Crystal	Symmetry	System	Method	Result	measured
ThAgPO	R-3m	-	r2SCAN meta-GGA	crystal density 8.63 g/cm³; energy above the convex hull of competing phases 77 meV/atom; cohesive energy per atom 5.75 eV/atom	-
CeAl3	Pm-3m	-	r2SCAN meta-GGA	site magnetic moment (max.) 0.61 μB; saturation magnetization 0.00 T; absolute spin polarisation at the Fermi level 0.00 %; energy by which FM order is favored over the best competing order -17 meV per magnetic atom	CeAl3 (P63/mmc): ordered moment = 0.3 μB (for Ce)
TaW3	#63	-	r2SCAN meta-GGA	E_f -0.08 eV/atom	-
TiNbTe4	Cmcm	-	a learned potential, on a structure that the potential relaxed and DFT didn't	volume of the MLFF-optimized structure without DFT optimization 26.38 Å³ per atom; formation energy from a machine-learning potential on its own relaxed structure without DFT relaxation -0.630 eV/atom; ML-potential decomposition energy (negative if stable, structure relaxed by the potential and not by DFT) 48 meV/atom	-
ZrGaGe2 (010)	#63	slab: large	learned potential, on a structure that it relaxed and DFT didn't	hydrogen adsorption energy predicted by a machine-learning interatomic potential on a structure optimised by the potential rather than by DFT -0.28 eV; ML-potential ΔE_ads(OH) on the ML-relaxed, not DFT-relaxed, structure -0.29 eV; H adsorption energy minus OH adsorption energy from a machine-learned potential (geometry optimised with that potential, not DFT) 0.01 eV	-
Mg10Sb2Te7	Imm2	-	r2SCAN meta-GGA	high-frequency dielectric constant ε∞ (r2SCAN) 5.62	-
ordered InSb0.25P0.75	#215	-	a learned potential, on slabs that it relaxed and DFT didn't	Wulff-averaged surface energy from slabs optimized by a machine learning interatomic potential without DFT relaxation 0.75 J m-2; area fraction of the dominant facet family in the Wulff shape (MLIP-relaxed slabs, no DFT relaxation) 93 %; equilibrium morphology flatness from MLFF-optimised slabs without DFT re-optimisation 1; elongation of the Wulff construction from slabs optimized with a machine learning interatomic potential but not with DFT 1; Wulff particle sphericity Ψ (surface slabs relaxed by a machine-learning force field, not DFT) 0.92	-
KPbBiTeO6	P21	-	r2SCAN meta-GGA	shear modulus μ 40 GPa; Young modulus 103 GPa	-
Ag37Bi2	P-3	-	r2SCAN meta-GGA	mean atomic volume 17.9 Å³ per atom	-
Ac2Zr2O7	#4	-	HSE06 hybrid DFT	mean atomic volume 15.1 Å³ per atom	-
Cs2Rh2Cu4As5	#139	-	r2SCAN meta-GGA	crystal density 6.40 g/cm³; energy above the convex hull of competing phases 54 meV/atom; cohesive energy per atom 3.62 eV/atom; electronic density of states at the Fermi level N(EF) 0.41 per eV per atom	-
Pt2Ga3	P-3m1	-	r2SCAN meta-GGA	shear modulus μ 46 GPa; Young modulus 124 GPa	-
Sr2IrTaO6	P21/c	Na on Sr's site	the study of a defect (r²SCAN, against HSE06's band edges, with one trapped carrier's self-interaction removed)	defect formation energy (DFE) with EF at the center of the band gap, under defect-favoring growth conditions -0.61 eV	-
LiGeTaO5	#14	-	r2SCAN meta-GGA	mean atomic volume 12.6 Å³ per atom	volume = 12.50 Å³/atom (173 K, diffraction)
Tl5Cu4Sc10S20 (001)	#2	-	r²SCAN+rVV10	work function φ 5.80 eV	-
Tl2Ag7Zn16Al7Te32	#35	-	HSEsol	mean atomic volume 29.5 Å³ per atom	-